Simulation summary

At the revPBE level, the (11-20) surface of CoNiSi4 (R-3m) (7.5 Å film) shows a work function of 4.86 eV.
At the PBE level, a (111) slab of face-centered cubic palladium (4.5 Å thick) shows a work function of 5.20 eV. In experiments on it, the work function is 5.67 eV ((111) face, from a review of measurements).
According to LDA, a (010) slab of orthorhombic In2GaSb3 (Imm2) (6.8 Å thick) has a work function of 4.76 eV.
At the PBEsol level, a (100) slab of orthorhombic OsSnS (Pmn21) (4.6 Å thick) shows a work function of 4.37 eV.
At the PBEsol level, a (010) slab of FeB-type titanium monosilicide (3.6 Å thick) shows a work function of 4.33 eV.
According to PBE, the (10-10) surface of ZrN (P63/mmc) (5.5 Å film) has a work function of 3.46 eV. When ZrN (Fm-3m) is measured, the work function is 3.9 eV.
At the PBEsol level, a (010) slab of orthorhombic GdYGe2 (Amm2) (4.3 Å thick) shows a work function of 3.72 eV.
At the LDA level, a (010) slab of monoclinic ordered Hf0.5Ti0.5Si0.5Ge0.5 (Pm) (16.5 Å thick) shows a work function of 3.83 eV.
According to r2SCAN, a (001) slab of tetragonal Li4RhH4 (I4/m) (6.1 Å thick) has a work function of 3.08 eV.
At the r2SCAN level, a (110) slab of cubic NbNiSi (F-43m) (6.0 Å thick) shows a work function of 4.60 eV.
According to PBEsol, a (100) slab of tetragonal CaBGeP (P4/nmm) (10.0 Å thick) has a work function of 3.75 eV.
According to r2SCAN, a (010) slab of alpha-elemental gallium (15.6 Å thick) has a work function of 4.73 eV. When Ga (Cmce) is measured, the work function is 4.4 eV (polycrystal).
At the PBE level, the (101) surface of L10 NiPt (P4/mmm) (17.4 Å film) shows a work function of 5.29 eV.
At the r2SCAN+rVV10 level, the (110) surface of B2 CoGa (Pm-3m) (6.1 Å film) shows a work function of 4.94 eV.
At the PBEsol level, a (101) slab of tetragonal RbAu4In2 (I4/mcm) (12.1 Å thick) shows a work function of 3.25 eV.
According to LDA, a slab cut parallel to the (100) plane of NbAsP (≈8-Å-thick layer with the outermost As substituted by Ge, indices in the ordered crystal's lattice basis) has a work function of 4.07 eV.
According to r2SCAN+rVV10, the point defect Pb_In (next to 1 In and 3 Se) in a sheet of ordered In0.75Ga0.25Se0.75S0.25 (with 16.7% lead) (remark: doubtful) has a work function of 4.50 eV.
According to LDA, a (110) slab of MoSi2-type Ti2Pd (I4/mmm) (6.6 Å thick) has a work function of 3.88 eV.
According to optB88-vdW, a (010) slab of C54 titanium digermanide (Fddd) (10.8 Å thick) has a work function of 4.68 eV.
At the rSCAN level, a slab cut parallel to the (111) plane of NiSi2 (nickel disilicide) (~12 Å thick) shows a work function of 4.71 eV.
According to PBE+D3(BJ), the point defect Al_Sn (site 1 of 2) in a sheet of CdSn3O4 (with 8.33% aluminum) (remark: doubtful) has a work function of 3.48 eV.
At the PBEsol level, a (001) slab of monoclinic Co3Pd2 (C2/m) (12.3 Å thick) shows a work function of 4.58 eV.
At the r2SCAN level, the (110) surface of L10 NiFe (P4/mmm) (10.5 Å film) shows a work function of 4.57 eV.
According to PBEsol, a (010) slab of orthorhombic NiCu5 (Cmmm) (10.6 Å thick) has a work function of 4.75 eV.